First-principles data

| Formula | Space group | Case | Method | Volume [Å³ per atom] | measured |
|---|---|---|---|---|---|
| Ru2PtNi | Cmmm | - | MACE-MPA-0 (machine-learned potential) | 13.7 | - |
| Sn4CdSeTe4 | R3m | - | HSE06 | 30.8 | - |
| MgZn4O5 | I-4m2, #119 | - | HSE06 | 11.9 | - |
| BaCO3 | R3m, #160 | - | rev-vdW-DF2 | 14.6 | BaCO3 (Pnma): volume 15.19 Å³/atom (diffraction) |
| Ti2V3Cu | R-3m, #166 | - | HSE12 | 14.1 | - |
| TaAu | Cmme, #67 | under 5 GPa | r2SCAN+SOC | 17.1 | - |
| V8Au | I4/mmm, #139 | +1% (001) biaxial strain | HSE12 | 13.5 | - |
| ScNbGa | P4/nmm, #129 | - | MACE-MPA-0 (machine-learned potential) | 19.7 | - |
| Ti2B | R-3m, #166 | - | PBEsol+U | 13.8 | - |
| Sc3InB4 | Pmmm | - | OFR2 | 12.8 | - |
| ZnInCd3 | Cm, #8 | - | PBEsol | 22.1 | - |
| CdSnO3 | P21/m, #11 | - | AM05 | 15.2 | - |
| InAl3Sb4 | I-42m, #121 | - | PET-OMAD-S+D3(BJ) (machine-learned potential) | 29.4 | - |
| ZrTa2Rh9 | P-3m1, #164 | [11-20] axis strained uniaxially by -1% | r2SCAN | 14.6 | - |
| AgSb | P21/m | - | PBEsol | 21.5 | - |
| LaGa3Al | I4mm, #107 | - | HSE06 | 20.8 | - |
| Al5P3Se3 | Pmm2, #25 | - | r2SCAN | 22.5 | - |
| PbSi3C3Sn | Pm, #6 | -1% (001) biaxial strain | PBEsol | 15.5 | - |
| CaYIr4 | F-43m | - | mBEEF | 17.4 | - |
| LaNbO4 | I41/amd | - | r2SCAN+rVV10 | 16.4 | LaNbO4 (C2/c): volume 13.85 Å³/atom (diffraction) |
| Cd3Sc3As3SeS2 | Cm | - | r2SCAN+SOC | 27.4 | - |
| L12 Pd3Sn | - | -1.5% (111) biaxial strain | HSE06 | 15.8 | unstrained Pd3Sn (Pm-3m): volume 15.61 Å³/atom (diffraction) |
| HfHgSe2 | P3m1, #156 | - | PET-OMat-S (machine-learned potential) | 32.0 | - |
| θ-Al2O3 | - | - | MS-B86bl | 9.6 | volume 9.37 Å³/atom (diffraction) |